First-principles data

Within PET-OMAD-S+D3(BJ) (machine-learned potential), h-ScN in P63/mmc is found to have a lowest optical phonon at the zone centre (negative if imaginary) of 279.9 cm⁻¹. AlInP2 in R3m, no. 160 (at 8 GPa) was studied in GGA-PBEsol, where its lowest optical phonon at the zone centre (negative if imaginary) equals 56.99 cm⁻¹. Within PET-OMat-S+D3(BJ) (machine-learned potential), PdSr2O3 in Immm, no. 71 (uniaxially strained by +1% along [001]) is found to have a lowest optical phonon at the zone centre (negative if imaginary) of -137.7 cm⁻¹. Within MACE-MPA-0 (machine-learned potential), AuZnScC2 in P-4m2, no. 115 is found to have a lowest optical phonon at the zone centre (negative if imaginary) of -148.4 cm⁻¹. Co9Mg5P7 in P-6, no. 174 was studied in PET-OMat-S (machine-learned potential), where its lowest optical phonon at the zone centre (negative if imaginary) equals 105.5 cm⁻¹. Within GGA-PBE, Ca3AsSb in Pmm2, no. 25 is found to have a lowest optical phonon at the zone centre (negative if imaginary) of 68.37 cm⁻¹. Sn in P6_3/mmc, no. 194 was studied in PET-OMat-S (machine-learned potential), where its lowest optical phonon at the zone centre (negative if imaginary) equals 22.55 cm⁻¹. Within SevenNet-l3i5 (machine-learned potential), ZrHfGe2O8 in C222, no. 21 is found to have a lowest optical phonon at the zone centre (negative if imaginary) of 75.55 cm⁻¹. PbHF in F-43m, no. 216 was studied in GGA-PBEsol, where its lowest optical phonon at the zone centre (negative if imaginary) equals 116.6 cm⁻¹. Hf2GeSiO8 in R3m, no. 160 was studied in MACE-MPA-0+D3(BJ) (machine-learned potential), where its lowest optical phonon at the zone centre (negative if imaginary) equals -103.2 cm⁻¹. Within LDA, Al3P2As in P3m1, no. 156 is found to have a lowest optical phonon at the zone centre (negative if imaginary) of 75.64 cm⁻¹ and a mean electronic relative permittivity of 8.678. Within GGA-PBEsol, gamma-AlTi in P4/mmm, no. 123 (in the TiGa lattice) is found to have a lowest optical phonon at the zone centre (negative if imaginary) of 295.6 cm⁻¹. Within PET-OMat-S (machine-learned potential), Mo3W4 in Fmmm, no. 69 is found to have a lowest optical phonon at the zone centre (negative if imaginary) of 58.14 cm⁻¹. Within PET-OMat-S (machine-learned potential), NiPdPt2Ge4 in Pm, no. 6 is found to have a lowest optical phonon at the zone centre (negative if imaginary) of 67.28 cm⁻¹. Within GFN1-xTB (tight binding), GaInP2 in P3m1, no. 156 ((0001) biaxial strain, ε = +1.5%) is found to have a lowest optical phonon at the zone centre (negative if imaginary) of 41.60 cm⁻¹. SnSi5 in P3m1 was studied in GGA-PBE, where its lowest optical phonon at the zone centre (negative if imaginary) equals 68.64 cm⁻¹. MnTiCa2O6 in P4/mmm, no. 123 was studied in PET-OMat-S (machine-learned potential) (remark: not the ground state), where its lowest optical phonon at the zone centre (negative if imaginary) equals -91.80 cm⁻¹. Within PBEsol+D3(BJ), Al3AsSb2 in I-4m2 is found to have a lowest optical phonon at the zone centre (negative if imaginary) of 57.39 cm⁻¹. Within SevenNet-l3i5+D3(BJ) (machine-learned potential), α-PbO2-type TiO2 (uniaxially strained by -1.5% along [001], zero transverse strain) is found to have a lowest optical phonon at the zone centre (negative if imaginary) of 135.9 cm⁻¹. TiYO3 in R-3c, no. 167 was studied in MACE-MPA-0 (machine-learned potential), where its lowest optical phonon at the zone centre (negative if imaginary) equals -104.4 cm⁻¹. Bi4Pt in P4/nbm, no. 125 was studied in PET-OMat-S (machine-learned potential), where its lowest optical phonon at the zone centre (negative if imaginary) equals 41.30 cm⁻¹. PdP2 in C2/c (+1.5% biaxial strain in the (001) plane, other dimensions held) was studied in PET-OMat-S (machine-learned potential), where its lowest optical phonon at the zone centre (negative if imaginary) equals 124.1 cm⁻¹. Ni2NBr in P3m1, no. 156 was studied in PET-OMat-S (machine-learned potential), where its lowest optical phonon at the zone centre (negative if imaginary) equals -55.38 cm⁻¹. Within r²SCAN, Zn3MgO4 in C2/m, no. 12 is found to have a lowest optical phonon at the zone centre (negative if imaginary) of 136.1 cm⁻¹. Al2InAs3 in P3m1, no. 156 (uniaxially strained by +2.4% along [0001], zero transverse strain) was studied in GGA-PBEsol, where its lowest optical phonon at the zone centre (negative if imaginary) equals 48.93 cm⁻¹. CuAu-ordered GaAlN2 in P-4m2 was studied in GGA-PBEsol, where its lowest optical phonon at the zone centre (negative if imaginary) equals 251.5 cm⁻¹ and its mean electronic relative permittivity equals 5.186. Measurements on Al0.5Ga0.5N (alloy, P63mc) find an electronic permittivity of 4.4 (film, in the basal plane, infrared ellipsometry). Bi2O2Se in I4/mmm (+1.5% uniaxial strain along [001], other dimensions held) was studied in GGA-PBEsol, where its lowest optical phonon at the zone centre (negative if imaginary) equals 53.30 cm⁻¹. Within PET-OMAD-S (machine-learned potential), MoWN2 in P3m1, no. 156 is found to have a lowest optical phonon at the zone centre (negative if imaginary) of 86.10 cm⁻¹. Within GGA-PBEsol, gamma-CuI (-2.25% equibiaxial strain in (111), other strain components zero) is found to have a lowest optical phonon at the zone centre (negative if imaginary) of 161.8 cm⁻¹, a mean electronic relative permittivity of 6.760 and a long-wavelength refractive index (mean over directions) of 2.600. Experiment gives unstrained CuI (F-43m) an electronic permittivity of 5.5 (optical dielectric constant). Experiment gives unstrained CuI (cubic, F-43m) a refractive index of 2.346 (at 589 nm). Within LDA, SnLi8O6 in P6_3cm, no. 185 is found to have a lowest optical phonon at the zone centre (negative if imaginary) of 96.36 cm⁻¹. Within r²SCAN, zinc-blende InSb in F-43m, no. 216 ((001) biaxial strain, ε = +3%) is found to have a lowest optical phonon at the zone centre (negative if imaginary) of 166.4 cm⁻¹. Within LDA, ZnCdTe2 in P3m1, no. 156 ((0001) biaxial strain, ε = +1.5%) is found to have a lowest optical phonon at the zone centre (negative if imaginary) of 34.85 cm⁻¹.